Calculated properties

Ti3O5 [C2/m] by r²SCAN+rVV10 => ρ 4.15 g/cc, cohesion energy 6.84 eV atom⁻¹, total DOS at the Fermi energy 0.431 per eV per atom [observed: Ti3O5 (monoclinic, C2/m): density 4.24 g/cm³ (theoretical density), cohesive energy 6.5978 eV per atom (0 K)]
AlRh(BO3)2 [R-3], temperature: 300, grain: 20, mass of: Al, mass: 102.9 by Boltzmann equation in r²SCAN, with Al's mass set to 102.9 => wave-like tunneling fraction of the lattice thermal conductivity at 300 K from the Boltzmann transport equation in r2SCAN with the mass of one element altered 1 %, Γ_4ph/Γ_total of heat-carrying phonons at 300 K (r2SCAN, BTE, mass of one element changed) 2 %, Λ50 at 300 K (phonon BTE, r2SCAN, mass of one element changed) 124.0 nm, average lattice thermal conductivity at 300 K for a grain size of 20 nm (BTE, r2SCAN, atomic mass of one element modified) 7.61 W m⁻¹ K⁻¹
PdInGaTe4 [I-4] by r²SCAN+rVV10 => atomic volume 30.7 Å3/atom
Ca5Al2Sb6 [Pbam] by r2SCAN => total (electronic + ionic) dielectric constant 18.0
ZnSe2O5 [Pbcn] by r2SCAN => atomic volume 13.4 Å3/atom
TaNb4Sb2Te2 [C2/m] by r²SCAN+rVV10 => formation enthalpy -0.41 eV atom⁻¹
MoTeO5 [C2] by r²SCAN+rVV10 => formation enthalpy -1.66 eV atom⁻¹
CeNi2 [Fd-3m] by r2SCAN => atomic volume 15.1 Å3/atom [observed: volume 15.87 Å³/atom (diffraction)]
Ba2CdP2 [Cmc2_1] by r²SCAN+rVV10 => ρ 4.93 g/cc, energy relative to the most stable decomposition products -48 meV atom⁻¹, cohesion energy 3.66 eV atom⁻¹
HfFeSn [F-43m] by r2SCAN => formation enthalpy -0.14 eV atom⁻¹
AgCd2NbF6 [P-31m] by vdW-DF3-opt2 => formation enthalpy -2.22 eV atom⁻¹
Cs2Se [Pnma] by HSE06+D3 => calculated Eg (direct) 3.05 eV, ρ 4.64 g/cc, energy relative to the most stable decomposition products -172 meV atom⁻¹ [observed: Cs2Se (phase not stated): density 4.39 g/cm³ (pycnometric)]
Li2NiSi [P4/nmm] by phonons alone in r²SCAN, at 300 K => r2SCAN electron mean free path at 300 K 6.8 nm
NbNBr2 [Imm2] by r²SCAN+D4 => ρ 4.51 g/cc, energy relative to the most stable decomposition products 284 meV atom⁻¹
cubic Laves phase ScAl2 by PBEsol => formation enthalpy -0.49 eV atom⁻¹ [observed: formation enthalpy -141.6 kJ/mol, or -0.4892 eV/atom (reaction calorimetry)]
PdO2 [P-3m1], temperature: 300 by r²SCAN+rVV10 => highest directional κL at 300 K (r2SCAN+vdW) 316.5 W m⁻¹ K⁻¹, lattice thermal conductivity anisotropy κ_max/κ_min at 300 K (dispersion-corrected r2SCAN) 49.8, isotopically pure average lattice thermal conductivity at 300 K (r2SCAN, BTE) 263.28 W m⁻¹ K⁻¹, mean phonon Γ/ω (r2SCAN+vdW, 300 K) 0.2 %, four-phonon contribution to the total scattering rate of heat-carrying phonons at 300 K (BTE, r2SCAN) 4 %, phonon mean free path at 50% cumulative lattice thermal conductivity at 300 K (BTE, r2SCAN) 217.9 nm
(HF)3(NF3) [P1] by r²SCAN+D3 => atomic volume 11.7 Å3/atom
SnGeSe3 [Cmc2_1] by r2SCAN => ρ 4.72 g/cc, energy relative to the most stable decomposition products 63 meV atom⁻¹, cohesion energy 3.25 eV atom⁻¹
PaSe [C2/m] by r2SCAN => net magnetic moment μ 0.00 μ_B/atom
In2GaAlSe6 [Pm] by r²SCAN+rVV10 => ρ 5.22 g/cc, energy relative to the most stable decomposition products 26 meV atom⁻¹, cohesion energy 3.57 eV atom⁻¹
InSBr [R3m] by optB86b-vdW => ρ 4.74 g/cc, energy relative to the most stable decomposition products -9 meV atom⁻¹
S3O8 [Cm] by r²SCAN+rVV10 => formation enthalpy -1.09 eV atom⁻¹
Ni2GaAl2Si [P-4m2] by r2SCAN => solar absorptivity of a planar surface 29 %, plasmonic quality factor −ε1/ε2 at 633 nm 1.47, reflectance at 633 nm 67 %, daylight transmittance at a film thickness of 10 nm 56 %
Hg2SO3F2 [Pm] by HSE06 => calculated E_gap 3.51 eV
K2PtAs2 [Cmcm] by r2SCAN => total (electronic + ionic) dielectric constant 12.9
CuMnP2S6 [C2] by HSE06 => calculated E_gap 1.04 eV
NaAgMgTe2 [P3m1], temperature: 300 by Boltzmann equation in PET-MAD, on a structure that the potential relaxed and DFT didn't => mean phonon thermal conductivity κph at 300 K from the Peierls-Boltzmann equation with a learned interatomic potential 1.11 W m⁻¹ K⁻¹, lattice thermal conductivity (LTC) along the highest-LTC direction, MLFF-based BTE, 300 K 1.39 W m⁻¹ K⁻¹, lattice thermal conductivity along the least conductive direction at 300 K (BTE, machine-learned potential) 0.57 W m⁻¹ K⁻¹, κph anisotropy ratio (max/min, 300 K, MLFF + BTE) 2.42, mean lattice contribution to the thermal conductivity at 300 K with all elements monoisotopic (Boltzmann equation, machine-learnt potential) 1.13 W m⁻¹ K⁻¹, mean relative phonon linewidth at 300 K (BTE, machine-learning potential) 5.5 %
AgHg2Te2I [Cmc2_1] by r2SCAN => net magnetic moment μ 0.00 μ_B/atom
NaLiI2 [Pmn2_1] by r²SCAN, of the electrons alone, at long wavelengths => optical index n 1.690, double refraction 0.049
NaInSn6 [Fm-3m] by anisotropic Eliashberg theory in PBEsol => anisotropic Eliashberg Tc 7.5 K
MgRh4Al3 [Im-3m] by PBEsol => elastic shear modulus 112 GPa, modulus of elasticity in tension 283 GPa
Si3P2 [P21/m] by r2SCAN => mh* along the heaviest direction 0.95 m0, energy separation to the next band at the valence band maximum 0.96 eV, minimum CB to CB+1 separation ΔE_min around the CBM 0.20 eV, minimum energy spacing between the highest and second-highest valence bands near the band edge 0.37 eV, energy separation between the CBM and the opposite-spin conduction band edge 0.00 eV, energy separation between the VBM and the opposite-spin valence band edge 0.00 eV